{"formula": "hexagonal Sc3In", "sg": "P63/mmc", "xc": "PBE+D3", "v_L [km s⁻¹]": 5.22, "shear wave velocity [km s⁻¹]": 3.06, "θ_Debye [K]": 359, "measured": "Debye temperature 343 K (from elastic constants, sound velocity)"}
{"formula": "anatase TiO2", "xc": "B3LYP", "calculated band gap [eV]": 3.93, "measured": "band gap 3.26 eV (anatase)"}
{"formula": "CsCl-type LuPd", "sg": "Pm-3m", "xc": "OFR2", "a-axis lattice constant [Å]": 3.396, "measured": "a = 3.422 Å (diffraction)"}
{"formula": "Ba3Tb2P4S16", "sg": "Pbcn", "xc": "r²SCAN", "cell volume per atom [Å3/atom]": 25.4, "measured": "volume 24.74 Å³/atom (293 K, diffraction)"}